Task: estimate the DFT (PBE) result for ZrWN₂ in R-3m, rhombohedral.
Answer: volume 11 Å^3/atom

Q: What does PET-OMat-S+D3(BJ) (machine-learned potential) give for tetragonal YOCl?
A: The volume is 17 Å^3/atom.
In the lab, it shows a volume of 16.75 Å³/atom (diffraction).

Q: What does SevenNet-0 (machine-learned potential) give for β-SnTe (+1.5% biaxial strain parallel to (001))?
A: The volume is 34 Å^3/atom.
In the lab, unstrained SnTe (Fm-3m) shows a volume of 31.45 Å³/atom (diffraction).

Task: estimate the PET-OMAD-S (machine-learned potential) result for Ba₃B₆Ge₂O₁₆ in P-1, triclinic.
Answer: volume 12 Å^3/atom
When it is measured, the volume is 11.74 Å³/atom (293 K, diffraction).

Q: What does r²SCAN+D3(BJ) give for In₄Se₃S in Cm, monoclinic?
A: The volume is 29 Å^3/atom.

Task: estimate the PET-OMat-S (machine-learned potential) result for L12 LaSn3 in Pm-3m.
Answer: volume 28 Å^3/atom
As measured, it has a volume of 27.17 Å³/atom (diffraction).

Q: What does PBE+D3(BJ) give for TaW₃S₈ in Cm, monoclinic (+1% biaxial strain parallel to (100))?
A: The volume is 18 Å^3/atom.

Q: What does DFT (PBEsol) give for Hf₃ZrO₈ in Pmm2, orthorhombic (at 4 gigapascals)?
A: The volume is 11 Å^3/atom.

Q: What does PET-OMAD-S+D3(BJ) (machine-learned potential) give for Cd2ZnI6 in P-3m1?
A: The volume is 31 Å^3/atom.

Q: What does PBE+D3(BJ) give for Al₃PAs₂ in P3m1, trigonal (+1% biaxial strain parallel to (0001))?
A: The volume is 22 Å^3/atom.

Q: What does PBE+D3(BJ) give for In₄TeSe₂S in P3m1, trigonal?
A: The volume is 30 Å^3/atom.

Q: What does RPBE give for GaAlN₂ in Pmn2₁, orthorhombic?
A: The volume is 12 Å^3/atom.